Simulation summary

Q: What does GFN1-xTB (tight binding) give for SiGe (P6_3/mmc)?
A: The atomic volume is 18.6 Å³/atom.

Q: What does optB88-vdW give for TiMo2NbS8 (P3m1)?
A: The atomic volume is 18.9 Å³/atom.

Q: What does DFT (PBE) give for MgGeO3 (magnesium metagermanate) (C2/m)?
A: The atomic volume is 11.3 Å³/atom.
When MgGeO3 (C2/c) is measured, the volume is 10.88 Å³/atom (293 K, diffraction).

Task: estimate the SevenNet-0 (machine-learned potential) result for Ge6SiC5 (Cm) (remark: doubtful: it relaxed to a cell whose proportions differ from the given one's by over 8%).
Answer: atomic volume 13.4 Å³/atom